Q: What does r²SCAN give for fcc Fe23B6?
A: The bulk modulus is 190 GPa.

Task: estimate the r²SCAN result for paramontroseite vanadium(IV) oxide.
Answer: bulk modulus 88 GPa
Experimentally, VO2 (monoclinic M1, P21/c) has a bulk modulus of 213 GPa (300 K, high-pressure powder XRD).

Task: estimate the r²SCAN result for monoclinic ytterbium orthotantalate (YbTaO4) [P2/c].
Answer: bulk modulus 156 GPa

Task: estimate the r2SCAN+rVV10 result for orthorhombic Na2TlBi [Pmmn].
Answer: bulk modulus 26 GPa

Task: estimate the r2SCAN+rVV10 result for tetragonal ammonium tetrafluoroaluminate (NH4AlF4) [P42/mbc].
Answer: bulk modulus 61 GPa

Q: What does r²SCAN give for CsCrN2 [Fd-3m]?
A: The bulk modulus is 113 GPa.

Q: What does r2SCAN+rVV10 give for Sb2TeSe2 [R3m]?
A: The bulk modulus is 34 GPa.

Task: estimate the r²SCAN result for monoclinic digallium trisulfide [Cc].
Answer: bulk modulus 38 GPa
Measurements on it find a bulk modulus of 49 GPa (powder, high-pressure X-ray diffraction data of Lai et al.).

Task: estimate the r2SCAN+U result for monoclinic Ca2TaMoO6 [P21/c].
Answer: bulk modulus 174 GPa

Q: What does r²SCAN give for tetragonal Ba4Sc3O10 [I4/mmm]?
A: The bulk modulus is 111 GPa.

Q: What does r2SCAN+rVV10 give for tetragonal Al2GeTe [I-42d]?
A: The bulk modulus is 57 GPa.

Task: estimate the r²SCAN result for orthorhombic FeAlSi [Fddd].
Answer: bulk modulus 143 GPa